Q: What does r2SCAN+rVV10 give for monoclinic C6H8O2 (C2/c) (external pressure of 8 GPa)?
A: The volume is 7 Å³/atom.
Measurements on C6H8O2 (C2/c) at ambient pressure find a volume of 9.31 Å³/atom (150 K, diffraction).

Q: What does r2SCAN+D3(BJ)-ATM give for tetragonal Ti8AgPdZn2 (I4/mmm) (uniaxially strained by +0.5% along [001])?
A: The volume is 16 Å³/atom.

Q: What does HSE03 give for orthorhombic Ru3Ni (Imm2)?
A: The volume is 13 Å³/atom.

Q: What does DFT (PBEsol) give for orthorhombic CuInSnTe4 (Imma)?
A: The volume is 29 Å³/atom.

Task: estimate the hybrid DFT (HSE06) result for cubic SnSe (Pm-3m).
Answer: volume 24 Å³/atom
When SnSe (Fm-3m) is measured, the volume is 27.27 Å³/atom (diffraction).

Q: What does MACE-MPA-0 (machine-learned potential) give for orthorhombic ordered La2Hf0.5Zr0.5O5 (Amm2)?
A: The volume is 18 Å³/atom.

Q: What does DFT (r2SCAN) give for trigonal VTi2Si3C6 (P3m1) (external pressure of 8 GPa)?
A: The volume is 11 Å³/atom.

Task: estimate the DFT (PBEsol) result for tetragonal Fe4CoNi3 (P4mm).
Answer: volume 11 Å³/atom

Q: What does SevenNet-0 (machine-learned potential) give for orthorhombic V2Ga3Si (Fdd2)?
A: The volume is 16 Å³/atom.

Q: What does PET-OMAD-S (machine-learned potential) give for rhombohedral In2Ga2N3As (R3m)?
A: The volume is 16 Å³/atom.

Q: What does DFT (r2SCAN) give for LaSb2 (P4/nmm)?
A: The volume is 31 Å³/atom.

Q: What does MACE-MPA-0 (machine-learned potential) give for orthorhombic MnFe3Co3 (Fmm2) (uniaxially strained by +2.4% along [010])?
A: The volume is 12 Å³/atom.

Task: estimate the DFT (PBEsol) result for Re3Pt (Pm-3m).
Answer: volume 15 Å³/atom

Q: What does DFT (r2SCAN) give for Ni3Sn (Fm-3m) (at 4 GPa)?
A: The volume is 12 Å³/atom.
Experiment gives Ni3Sn (Fm-3m) at ambient pressure a volume of 13.37 Å³/atom (diffraction).

Task: estimate the PBEsol+D3(BJ) result for rhombohedral Na5InF8 (R-3m) (initialized in the R-3m phase).
Answer: volume 15 Å³/atom

Q: What does AM05 give for tetragonal PbSiAs2 (I-42d)?
A: The volume is 24 Å³/atom.

Task: estimate the SevenNet-l3i5 (machine-learned potential) result for La3Ni2 (I4/mmm).
Answer: volume 25 Å³/atom

Task: estimate the GAM result for rhombohedral Hg4BeSe2Te3 (R3m).
Answer: volume 34 Å³/atom

Task: estimate the DFT (PBEsol) result for hexagonal Hf3C2Sb (P63/mmc) (biaxially strained by -0.75% in the (0001) plane).
Answer: volume 15 Å³/atom

Task: estimate the DFT (PBEsol) result for rhombohedral Mg3Pb4S7 (R-3m).
Answer: volume 22 Å³/atom

Task: estimate the DFT (r2SCAN) result for V2PdNi3 (P4/mmm).
Answer: volume 12 Å³/atom

Task: estimate the MS0 result for orthorhombic Ti2N2O (Cmc21).
Answer: volume 16 Å³/atom

Task: estimate the r2SCAN+rVV10 result for orthorhombic Ti12CO3N2 (Cmm2) (external pressure of 2.5 GPa).
Answer: volume 12 Å³/atom

Task: estimate the DFT (PBEsol) result for tetragonal Ti3Zn (I4/mmm).
Answer: volume 16 Å³/atom